With PBE+D3(BJ), we obtain for MoWS₂Te₂ in P3m1 (-3% biaxial strain parallel to (0001)) an a of 3.214 Å, a c-axis lattice parameter of 26.12 Å, a calculated density of 8.516 g/cm^3, a mean NN distance of 2.526 Å, a shortest S nearest-neighbour distance of 2.393 Å and a maximum distance from S to its first-shell neighbors of 2.420 Å.
With DFT (PBE), we obtain for Bi₂CTe in Cm an a of 7.306 Å, a b-axis lattice constant of 3.951 Å, a c-axis lattice parameter of 7.517 Å, a calculated density of 8.998 g/cm^3, a mean NN distance of 2.578 Å and a β angle of the conventional unit cell of 108.5 degrees.
Calculations on trinickel boride in Pnma (under 3 GPa) with r2SCAN meta-GGA yield an a of 5.134 Å, a b-axis lattice constant of 6.530 Å, a c-axis lattice parameter of 4.321 Å, a calculated density of 8.569 g/cm^3, a mean NN distance of 2.003 Å and a shortest Ni nearest-neighbour distance of 2.003 Å. In the lab, Ni3B (Pnma) shows a = 5.222, b = 6.617, c = 4.392 Å (polycrystal, 293 K, Guinier powder X-ray diffraction, on the paper's own axes). In the lab, Ni3B (Pnma) at ambient pressure shows a density of 8.17 g/cm³ (298 K).
With PBE+D3(BJ), we obtain for WMoS3Te in P3m1 (+2% biaxial strain in the (0001) plane) an a of 3.295 Å, a c-axis lattice parameter of 12.43 Å, a calculated density of 7.155 g/cm^3, a mean NN distance of 2.475 Å, a shortest W nearest-neighbour distance of 2.439 Å and a maximum distance from W to its first-shell neighbors of 2.441 Å.
Calculations on titanium monoselenide in Pnma with DFT (PBEsol) yield an a of 6.403 Å, a b-axis lattice constant of 3.410 Å, a c-axis lattice parameter of 6.174 Å, a calculated density of 6.249 g/cm^3, a mean NN distance of 2.513 Å and a shortest Se nearest-neighbour distance of 2.513 Å. In experiments on it, a = 6.462, b = 3.494, c = 6.222 Å (diffraction, on the paper's own axes).
With DFT (PBEsol), we obtain for TaNbO5 in I4mm an a of 5.239 Å, a c-axis lattice parameter of 9.597 Å, a calculated density of 4.462 g/cm^3 and a mean NN distance of 1.903 Å.
With DFT (PBEsol), we obtain for Hg₃Zr in Pm-3m an a of 4.370 Å, a calculated density of 13.79 g/cm^3 and a mean NN distance of 3.090 Å. In experiments on Hg3Zr (Pm-3m), a = 4.368 Å (L1_2).
With DFT (PBEsol), we obtain for Sn2SiGeO8 in Immm (-2.25% biaxial strain in the (001) plane) an a of 5.884 Å, a b-axis lattice constant of 6.224 Å, a c-axis lattice parameter of 6.530 Å, a calculated density of 6.474 g/cm^3, a mean NN distance of 1.829 Å and a shortest O nearest-neighbour distance of 1.761 Å.